HSE06 run on Sc₅SiSeS₃ (Cm, #8), -1.2% (010) biaxial strain finished: theoretical bandgap = 0.00 eV
r²SCAN+rVV10 run on molybdenum disulphide (MoS₂) (C2/m, #12) finished: S-site bond length averaged over the 3 nearest neighbours = 2.433 Å
PBEsol run on Hf5C3P2 (R-3m) finished: mean density of states in a window of roughly ±0.2 eV centred on EF = 0.327 states/eV per atom
HSE06 run on GaScB₆N₈ (Pmm2, #25), under 1 GPa finished: theoretical bandgap = 0.95 eV
r2SCAN run on Sr₂BaNbO₆ (C2/m, #12) finished: E_form = -2.86 eV per atom
LDA run on Mn2C (I4/mcm), on the lattice of Mn2B finished: magnetization M = 0.28 μB per atom
PBE0 run on Sc₂S₂Se (Immm, #71) finished: theoretical smallest valence-to-conduction band gap at the same k-point = 3.301 eV
SevenNet-l3i5 (machine-learned potential) run on Ca2Zr3O8 (C2/m) (remark: without LO-TO splitting) finished: maximum zone-center phonon frequency (no LO-TO splitting) = 615 cm-1
HISS run on Mn₆Te₅S (R3, #146), +1.6% strain along [112̄0], no Poisson relaxation finished: magnetization M = 0.00 μB per atom
PET-MAD-S 1.6 (machine-learned potential) run on Sr₄Li₄AsPBi₂ (P6̄m2, #187) (remark: without LO-TO splitting) finished: maximum zone-center phonon frequency (no LO-TO splitting) = 408 cm-1
SCAN run on CsRbAgBi (P2₁/m, #11) finished: E_form = -0.40 eV per atom
OFR2 run on CaSn₂S₃ (P3̄m1, #164) finished: E_form = -1.02 eV per atom
PBEsol run on FePtPdMn (I4̄m2, #119) finished: V/N = 13.6 A^3/atom
SevenNet-0 (machine-learned potential) run on Nb₆Mo₅Ni (Immm, #71) (remark: without LO-TO splitting) finished: maximum zone-center phonon frequency (no LO-TO splitting) = 213 cm-1
BEEF-vdW run on Nb₇Ni (Im3̄m, #229), cell parameters taken from V₇Ni finished: magnetization M = 0.00 μB per atom
LDA run on YIn₃AlN₅ (Imm2, #44), cell parameters taken from ScIn₃AlN₅ finished: harmonic average of the effective mass of holes over crystal directions = 0.610 m_e
PET-OMat-S (machine-learned potential) run on δ-TaN (Fm-3m) finished: V/N = 10.8 A^3/atom [experiment: TaN (P6/mmm): volume 11.31 Å³/atom (diffraction)]
TASK run on ZrNiAs (Cmcm, #63) finished: theoretical bandgap = 0.00 eV
r²SCAN+rVV10 run on CeNiMg (P6̄2m, #189) finished: E_form = -0.13 eV per atom
PBEsol run on MnFe₁₄Co (Cmmm, #65), +1% strain along [100], no Poisson relaxation finished: magnetization M = 2.07 μB per atom
rVV10 run on vanadium(III) bromide (VBr₃) (C2/m, #12), cell parameters taken from VCl₃ finished: mean density of states in a window of roughly ±0.2 eV centred on EF = 0.681 states/eV per atom, DOS spin polarization near EF = 100 %, maximum local spin moment = 1.812 μB
HSE06 run on Mg₂HfGeO₆ (R3, #146), R3 atomic arrangement with 54% mixed pairs finished: ΔE relative to the R3 ordered structure (46% unlike pairs) = 22.80 meV/atom
HSE06+D3 run on C₁₆H₁₁BrO (P2₁/c, #14), under 2 GPa finished: theoretical smallest valence-to-conduction band gap at the same k-point = 2.578 eV, harmonic average of the effective mass of holes over crystal directions = 2.873 m_e
LDA run on Au₄Ag₄Pb (I4/mmm, #139) finished: theoretical bandgap = 0.00 eV